compound, space group, case, method, remark, result, experimental value
one Li atom on free-standing graphene with a hexavacancy (one ring removed), -, -, HSE06+rVV10 on r2SCAN+rVV10 geometries, the same calculation in r2SCAN+rVV10 missed its lab check, "adsorption energy at the most stable site, relative to the isolated atom (positive = bound) 3.61 eV; most favorable site energy, adatom on the perfect sheet as reference -2.28 eV", -
the gas-phase protolysis MoO2F2 + HCl → MoO2ClF + HF, -, -, PW6B95-D3(BJ)//ωB97X-D3(BJ), the same calculation in ωB97M-V missed its lab check on activation energies, enthalpy of the singlet transition state relative to the separated reactants at 298 K 38.3 kJ mol⁻¹, -
cobalt (Co), No. 194, "nitrogen at an interstitial site, FM, at 1 bar N2, compound formation neglected", r2SCAN on rescaled RPBE geometries, the same calculation in RPBE missed its lab check on heats of solution; this functional tends to overestimate metals' moments, base-10 logarithm of the solid solubility of nitrogen at 100 °C in atoms per matrix atom -14.5; base-10 logarithm of the solid solubility of nitrogen at 400 °C in atoms per matrix atom -10.0; base-10 logarithm of the solid solubility of nitrogen at 800 °C in atoms per matrix atom -7.9, -
Al3Ta, I4/mmm, "0.2 at.% excess Ta, D022 structure", RPBE + dilute-defect thermodynamics, the same calculation in r2SCAN missed its lab check on diffusion in compounds, "total effective activation energy (vacancy formation plus migration) for diffusion perpendicular to the c axis by Al vacancies at 300 °C 2.08 eV; Arrhenius activation energy of D⊥c for the Al antisite-vacancy pair at 300 °C, including defect formation and migration 9.49 eV; Arrhenius activation energy of D⊥c for the Ta antisite-vacancy pair at 300 °C, including defect formation and migration 2.16 eV; basal-plane apparent activation energy for diffusion by the Al interstitial mechanism at 300 °C, formation plus migration 5.25 eV; basal-plane apparent activation energy for diffusion by the Ta interstitial mechanism at 300 °C, formation plus migration 6.20 eV", -
gaseous SiCl3(StBu)⁻, -, "doublet, in loosely held pieces, anion of: (tert-butanethiolato)trichlorosilane", ωB97X-D3(BJ), -, shortest Si–Cl interatomic distance 2.095 Å; distance between the silicon and sulfur atoms 1.976 Å, -
"CoSi2(111) without adsorbates, its outer trilayer consisting of one Co plane between two Si planes", -, "Si atom (in SiH3; bonded to 3 H, and to Co of the surface) of reacted Si2H6 (split into SiH3 (on Co) and SiH3 (on Co and Si)), adsorbed at an areal density of 0.91/nm²", PBEsol ΔSCF on r2SCAN+rVV10 geometries, not checked against measurements; other products may be lower, Si 2p3/2 core-level shift relative to Si bonded to 3 H and one Si in gas-phase Si2H6 after adding the work function of the adsorbate-free surface -2.07 eV, -
AsH3 on the bare Cu2O(111) surface, -, "adsorbed as the whole molecule, 0.81 per square nanometre", r2SCAN+rVV10, "distant slab atoms move, so it may depend on the cell's size; the surface is metastable, as it has a lower form", shortest adsorbate–surface As–Cu distance 2.25 Å; largest change in As–H bond distance upon adsorption -0.015 Å, -
a-SiO2 with an OH site density of 4.1 sites/nm², -, "reaction O-H* + Hf(NMe2)4 → O-Hf(NMe2)3* + HNMe2 (Hf(NMe2)4 = tetrakis(dimethylamido)hafnium) at a full inhibitor layer of 1,3-diisopropylimidazol-2-ylidene (bound by IiPr + H* → C9H17N2*; 0.7 per nm²), 1.45 nm² surface unit cell", rev-vdW-DF2//r2SCAN+rVV10, not checked against measurements; one patch of a glass that a learned potential made; the slab has a lower form, "energy change of reaction from isolated reactants to adsorbed products -2.03 eV; overall reaction energy, separated reactants to separated products -1.46 eV", -
gaseous CrOCl3, -, name: trichlorooxochromium, ωB97X-D3(BJ), -, lowest Hirshfeld spin population (Nα − Nβ) on one Cl atom 0.03; maximum Hirshfeld spin population ρs(Cl) 0.07, -
"TiN(111), with a full layer of O in the places of the next N, after adsorbing 9.7 Cl per nm²", -, "reaction 1/2 Cl2(g) → Cl(surface), surface unit cell of 0.93 nm²", r2SCAN+rVV10, "not checked against measurements; a rebuilt layer, which a real surface needn't reach", mean energy change of the reaction on going from zero to this coverage -1.57 eV; interval-averaged reaction energy (coverage from 6.5/nm² to the current coverage) -1.30 eV, -
N_O + H near the interface of amorphous HfO2 on amorphous InGaZn4O7, -, "in the amorphous InGaZn4O7, 2.7 Å away from interface 1", HSE06 hybrid DFT, one site in one model; the passivant doesn't stay bonded at the defect; its depth differs with its charge, "net spin magnetic moment in charge state +3 1 Bohr magnetons; Hirshfeld spin population of the most spin-polarized atom, N, charge state +3 0.61 Bohr magnetons", -
tantalum(V) oxide (Ta2O5), No. 12, -, rev-vdW-DF2, has imaginary modes, cell volume per atom 14.0 A^3/atom, Ta2O5 (Pmmm): volume 12.73 Å³/atom (diffraction)